1. C3Hf2NZr2 in R-3m, biaxial ε_∥ = -1.2%, (0001) plane: GGA-PBE mean atomic volume 12 Å³/atom
2. Ge4STe3 in Pm: GW (G₀W₀@PBE) (remark: doubtful) calculated direct gap E_g,dir 0.300 eV
3. BrKLaN in R3m, biaxial ε_∥ = -0.8%, (11-20) plane: HSE calculated band-gap energy 3.2 eV
4. C4MoSi2W in P3m1, P3m1 site ordering, fraction of unlike pairs = 10%: r²SCAN DOS near E_F (about ±0.4 eV) 0.356 states/eV per atom
5. C4Nb5TiW2 in Pm: AM05 formation energy from the elements -0.5 eV per atom
6. SbTa2 in P63/mmc: SCAN DOS near E_F (about ±0.2 eV) 0.668 states/eV per atom
7. Ta2AsP in Imm2, -2.25% biaxial strain in the (001) plane: PET-MAD-S 1.6 (machine-learned potential) strain energy E_s 18.02 meV per atom, average in-plane stress (tensile positive) -7.986 GPa
8. CsLiO in Cmcm: MACE-MPA-0 (machine-learned potential) (remark: doubtful: it relaxed to a cell whose proportions differ from the given one's by over 8%) Voigt–Reuss–Hill shear modulus 4.68 GPa, isotropic Young's modulus in the Voigt–Reuss–Hill (VRH) scheme 12.70 GPa, VRH Poisson's ratio 0.356, longitudinal sound speed in the polycrystalline material 2.553 km/s, transverse sound velocity v_t of the polycrystalline aggregate 1.207 km/s, Debye temperature derived from elastic moduli 135.1 K
9. Cr3Si4Ta in R3: GGA-PBE DOS near E_F (about ±0.2 eV) 0.868 states/eV per atom
10. Au3Co3Sn2 in R3m: RPBE (remark: doubtful: it includes the strain energy of another functional's geometry) formation energy from the elements 0.3 eV per atom
11. B2CGePb in Ima2, external pressure of 6 GPa: GGA-PBEsol longest Ge bond length in the first coordination shell 2.172 angstrom, (V − V_0)/V_0 -7.659 %
12. CdZnSSe in P3m1: MACE-MPA-0 (machine-learned potential) formation energy from the elements -0.7 eV per atom
13. InSe, 2D slab, +3% equibiaxial in-plane strain: PBE+D3(BJ) softest optical mode frequency at q = 0 (negative if unstable) 35.66 cm-1
14. TaW5 in Cmmm, external pressure of 3 GPa: PET-MAD-S 1.6 (machine-learned potential) mean atomic volume 16 Å³/atom
15. BaF2I2Pb in R-3m: GGA-PBE hole effective mass m_h* harmonically averaged over directions 2.583 m_0
16. rocksalt FNa in Fm-3m, -2% uniaxial strain parallel to [110]: vdW-DF-cx mean atomic volume 13 Å³/atom; vs experiment: unstrained FNa (Fm-3m): volume 12.44 Å³/atom (303 K, diffraction)
17. AlBiFe2O6 in R3: r²SCAN net spin moment 0.0 μB/atom
18. O3W in P4/nmm, +1.5% biaxial strain in (001), no Poisson relaxation: GGA-PBEsol mean distance to the closest neighbouring atom 1.853 angstrom, smallest first-neighbour distance of oxygen 1.780 angstrom, longest O bond length in the first coordination shell 1.925 angstrom
19. O10TiZr4 in Immm: PBE0+D3(BJ)-ATM calculated band-gap energy 4.2 eV; vs experiment: Zr0.8Ti0.2O2 (alloy, tetragonal, P42/nmc): band gap 3.68 eV (film, photocurrent spectroscopy)
20. Ga3N4Y in P-43m: PET-MAD-S 1.6 (machine-learned potential) longitudinal sound speed in the polycrystalline material 6.566 km/s, transverse sound velocity v_t of the polycrystalline aggregate 3.377 km/s, Debye temperature derived from elastic moduli 479.9 K
21. AuMn in Pm-3m: DFT-LDA net spin moment 0.0 μB/atom
22. InS in Pnma: MACE-MPA-0 (machine-learned potential) mean atomic volume 24 Å³/atom; vs experiment: volume 23.28 Å³/atom (diffraction)
23. cubic perovskite BaO3Ti: vdW-DF-cx mean atomic volume 13 Å³/atom; vs experiment: volume 13.61 Å³/atom (diffraction)
24. F4K2Ni in I4/mmm: LAK net spin moment 0.0 μB/atom
25. rocksalt PbS, +1.2% uniaxial strain parallel to [001]: PET-OMat-S (machine-learned potential) softest optical mode frequency at q = 0 (negative if unstable) -28.51 cm-1
26. Y2Sc2InN5 in I4mm, +2% biaxial strain in the (001) plane: GGA-PBEsol mean atomic volume 13 Å³/atom
27. Ir4PtRuSi6 in I-42m: DFT-LDA DOS near E_F (about ±0.4 eV) 0.532 states/eV per atom
28. Si2Zr in Fddd, biaxial ε_∥ = -1.5%, (001) plane: PET-OMAD-S (machine-learned potential) strain energy E_s 5.926 meV per atom, average in-plane stress (tensile positive) -4.007 GPa
29. AlLa2MnO6 in P4/mmm: DFT-LDA mean atomic volume 11 Å³/atom
30. Co5Pd in P-3m1, -2.4% uniaxial strain along [1-100]: GGA-PBEsol net spin moment 1.4 μB/atom
31. MgPbSSe in P3m1: PBE+U effective mass of electrons 0.43 m_0
32. MoN in F-43m: PBE+D3(BJ) D_calc 7.452 g/cm3, mean distance to the closest neighbouring atom 1.996 angstrom, a 4.611 angstrom, min. NN distance for Mo 1.996 angstrom; vs experiment: MoN (phase not stated): density 9180 kg/m³